Computed values

Experimentally, Hg1 O4 S1 (Pmn21) has a band gap of 4.13 eV (298 K, UV-Vis-NIR transmittance). hybrid DFT (HSE06) predicts that orthorhombic Hg1 O4 S1 in Pmn21, no. 31 has a calculated band gap of 3.25 eV.
hybrid DFT (HSE06) gives cubic Ca2 Cl1 P1 in Fd-3m, no. 227 a calculated band gap of 2.25 eV.
DFT (r2SCAN) predicts that hexagonal Pd1 Sm1 Tl1 in P-62m, no. 189 (remark: 4f levels left out) has a calculated band gap of 0.00 eV.
As measured, Mo5Si3 (I4/mcm) has a band gap of 0 eV (metallic, no gap). DFT-PBE gives tetragonal Mo5Si3 in I4/mcm a calculated band gap of 0.00 eV.
hybrid DFT (HSE06) gives trigonal Ga1 I1 Mg1 O6 in P312, no. 149 a calculated band gap of 2.79 eV.
DFT (r2SCAN) gives rhombohedral Ca1 F6 Si1 in R-3, no. 148 a calculated band gap of 8.73 eV.
r2SCAN+D4 gives monoclinic F2 Te1 Th1 in P21/m, no. 11 a calculated band gap of 1.76 eV.
hybrid DFT (HSE06) gives rhombohedral Ru1 S2 Sr1 in R-3m, no. 166 a calculated band gap of 2.03 eV.